Calculated properties

When AlBP2 in P3m1 (+2% uniaxial strain along [11-20], other dimensions held) is calculated with HSE06, the calculated band gap is 1.15 eV.
When AgSrP in P63/mmc (cell parameters taken from BaAgP) is calculated with HSEsol, the calculated band gap is 0.34 eV.
We ran rMS-RPBEl on CuLi4NBrCl in Imm2 (+1% biaxial strain parallel to (010)) and found that its calculated band gap is 1.49 eV.
We ran HSE06 on AlB2N3 in Imm2 ((010) biaxial strain, ε∥ = +2%, ε⊥ = 0) and found that its calculated band gap is 4.56 eV.
We ran HSE06 on alpha-AuTi (sheared by +3.38% between the [110] and [001] axes) and found that its calculated band gap is 0.00 eV.
We ran AM05 on ZrCu3 in P63/mmc and found that its calculated band gap is 0.00 eV.
When Sn2CaSb in P4/mmm ((001) biaxial strain, ε∥ = -4.5%, ε⊥ = 0) is calculated with HSE06, the calculated band gap is 0.00 eV.
When PbCsBr3 in R-3c is calculated with B3LYP, the calculated band gap is 3.25 eV.
We ran GLLB-SC on CdCaNH in P63mc and found that its calculated band gap is 2.34 eV.
When GaCdZr4 in I422 is calculated with HSE06, the calculated band gap is 0.00 eV.
We ran r²SCAN on PbFCl-type LaSeF and found that its calculated band gap is 1.65 eV. In the lab, it shows a band gap of 2.3 eV (powder, diffuse reflectance).
When LaAu2Zn2 in I4/mmm (+1% uniaxial strain along [001]) is calculated with HSE06, the calculated band gap is 0.00 eV.